Simulation summary

When orthorhombic Ba2BiInSe5 (Cmc21) is calculated with BLYP, the ΔH_f is -1.25 eV per atom.
As measured, AuI (P42/ncm) has a formation enthalpy of 0.2 kcal/mol, or 0.0043 eV/atom (298 K). We ran vdW-DF3-opt2 on tetragonal AuI (P42/ncm) and found that its ΔH_f is 0.00 eV per atom.
When Mg3Bi2 (P-3m1) is measured, the formation enthalpy is -36.5 kcal/mol. When trigonal Mg3Bi2 is calculated with OFR2, the ΔH_f is -0.26 eV per atom.
Experiment gives Na3Sb (P63/mmc) a formation enthalpy of -200 kJ/mol, or -0.53 eV/atom (298 K, thermochemical tables). We ran HSE06 on Na3As-type Na3Sb and found that its ΔH_f is -0.51 eV per atom.
We ran r²SCAN+D4 on monoclinic Li2In2GeSe6 (Cc) and found that its ΔH_f is -0.83 eV per atom.
When barium hexaferrite (BaFe12O19) is calculated with r2SCAN, the ΔH_f is -1.79 eV per atom.
When chalcopyrite LiGaTe2 (I-42d) is calculated with r2SCAN, the ΔH_f is -0.74 eV per atom.
Experiment gives NdN (Fm-3m) a formation enthalpy of -73 kcal/mol (NaCl type). When rock salt NdN is calculated with AM05, the ΔH_f is -1.35 eV per atom.
We ran RPBE on 1T-VSe2 (P-3m1) and found that its ΔH_f is -0.65 eV per atom.
We ran PBEsol on orthorhombic CeSi (Pnma) and found that its ΔH_f is -0.64 eV per atom.
We ran PBEsol on B2 ScCu and found that its ΔH_f is -0.27 eV per atom.
When PbO2 (P42/mnm) is measured, the formation enthalpy is -277.4 kJ/mol (plattnerite, 298.15 K). When plattnerite (PbO2) is calculated with r²SCANh, the ΔH_f is -0.93 eV per atom.